1. CSi₁₁ in R3: PBE0 calculated bandgap energy 1.6 eV
2. NbV in Cmmm, under biaxial strain of +1.2% in the (010) plane: MACE-MPA-0 (machine-learned potential) (remark: without LO-TO splitting) maximum zone-center phonon frequency (no LO-TO splitting) 183 cm-1
3. HfN in P6₃/mmc, at 5 GPa, starting from the NiAs-type structure: GGA-PBE (remark: doubtful: it includes the strain energy of another functional's geometry) relative enthalpy ΔH vs. the P63/mmc polymorph 340.0 meV/atom
4. Li₄CuAsF₃ in P6/mmm, uniaxial [0001] strain of +1.5%: GGA-PBEsol (remark: doubtful) uniaxial tensile stress (negative in compression) 1.294 GPa
5. SnMgO₂, nanosheet: PBE0@PBE ionization potential 6.0 eV
6. rock-salt GaN in Fm-3m: PET-OMAD-S (machine-learned potential) formation enthalpy -0.2 eV per atom; vs experiment: GaN (P63mc): formation enthalpy = -130 kJ/mol (a quantity whose measured values have been debated)
7. TaP in P6̄m2: GGA-PBE lowest optical phonon frequency at Γ (imaginary shown as negative) 330.1 cm-1
8. MnRhNiPb in F4̄3m: r²SCAN near-Fermi-level density of states (DOS, window half-width ≈ 0.2 eV) 0.760 states/eV per atom, Fermi-surface average of v_F 3.939 10⁵ m/s, spin polarisation in the vicinity of the Fermi level -45.71 %, max. atomic spin moment m_s 4.032 μB
9. α-Ga₂O₃, uniaxial [11̄00] strain of +1.5%: GGA-PBEsol energy difference ΔE with respect to the unstrained lattice 1.785 meV/atom, uniaxial tensile stress (negative in compression) 4.030 GPa
10. Na2Te in P63/mmc: LDA mass density 3.756 g/cm3, nearest-neighbor distance averaged over all atoms 3.095 Å, a 5.096 Å, c-axis lattice parameter 6.823 Å, mean radius of the first coordination shell around the sodium site 3.348 Å; vs experiment: Na2Te (Fm-3m): density = 2.9 g/cm³
11. Ba₂SnZrO₆ in P4/mmm: GGA-PBEsol electron effective mass m* 0.31 m_e
12. KLaHf₂S₆ in P4/mmm: MACE-MPA-0 (machine-learned potential) (remark: without LO-TO splitting) maximum zone-center phonon frequency (no LO-TO splitting) 412 cm-1
13. Sr4AsNbO8 in C2/m: SevenNet-l3i5 (machine-learned potential) bulk modulus K 94 GPa
14. ordered In₀.₇₅Ga₀.₂₅P in Amm2, C2 ordered phase: GGA-PBEsol total energy with respect to the Amm2-ordered phase -0.016 meV/atom
15. ordered In₀.₂₅Ga₀.₇₅N in P3m1: HSE06@PBE calculated bandgap energy 1.9 eV; vs experiment: In0.25Ga0.75N (alloy, wurtzite, P63mc): band gap = 2.71 eV (film, spectroscopic ellipsometry)
16. MnFePt₃Ni₃ in P4mm: GGA-PBEsol mass density 14.26 g/cm3, nearest-neighbor distance averaged over all atoms 2.542 Å, a 3.747 Å, c-axis lattice parameter 7.235 Å, ⟨d⟩ from the Fe site to its 12 NNs 2.645 Å
17. Mo₃CrN₄ in C2/m: r2SCAN+rVV10 near-Fermi-level density of states (DOS, window half-width ≈ 0.4 eV) 0.408 states/eV per atom, max. atomic spin moment m_s 2.010 μB
18. NiZnSSe in Cm: GGA-PBE ⟨d⟩ from the Ni site to its 4 NNs 2.293 Å
19. BaFeF₄ in Cmc2₁, alternating spin-up and spin-down (001) planes: GGA-PBE magnetic moment 0.0 μB per atom
20. ordered W₀.₂₅Mo₀.₇₅Te₂ in Pm, under biaxial strain of -2% in the (001) plane: r2SCAN+rVV10 near-Fermi-level density of states (DOS, window half-width ≈ 0.4 eV) 0.286 states/eV per atom
21. CSi₇ in Pmm2: SevenNet-l3i5 (machine-learned potential) Voigt–Reuss–Hill shear modulus 47.08 GPa, Hill-averaged Young's modulus 121.0 GPa, Poisson's ratio (Voigt–Reuss–Hill average) 0.285, Vickers hardness (empirical model) 7.109 GPa, longitudinal wave velocity of the polycrystalline aggregate 8.003 km/s, transverse elastic wave velocity in the polycrystal 4.387 km/s
22. Sr₂AlMnO₅F in Pmmm: r²SCAN (remark: not the ground state) max. atomic spin moment m_s 2.732 μB
23. BiGaO2Te in I4mm: GGA-PBE formation enthalpy -0.8 eV per atom
24. ordered Sc₀.₄In₀.₂Al₀.₄N in R3̄m: GGA-PBE (remark: without LO-TO splitting) maximum zone-center phonon frequency (no LO-TO splitting) 700 cm-1